DFT results

TiV2Mo in Fm-3m, #225 by DFT-LDA → average volume per atom 13.8 Å³/atom
Gd3GaO in Pm-3m, #221, -1.2% uniaxial strain parallel to [001] by HSE06 hybrid DFT (remark: not the ground state) → average volume per atom 21.7 Å³/atom
zinc-blende AlAs in F-43m, #216, under an applied pressure of 6 GPa by DFT (PBEsol) → average volume per atom 21.3 Å³/atom [observed: AlAs (F-43m) at ambient pressure: volume = 22.67 Å³/atom (diffraction)]
Mg5Se2STe2 in Cm, #8 by r2SCAN meta-GGA → average volume per atom 28.2 Å³/atom
In3Zn2Sn in P4/mmm, #123 by PET-MAD-S 1.6 (machine-learned potential) → average volume per atom 22.2 Å³/atom
Sc2InGaN4 in C2/m, #12 by r2SCAN meta-GGA → average volume per atom 11.3 Å³/atom
Mg2LaSc3Zr2O2 in Fmmm by DFT (PBEsol) → average volume per atom 18.7 Å³/atom
LiTiPtIn in F-43m, #216 by r2SCAN meta-GGA → average volume per atom 15.8 Å³/atom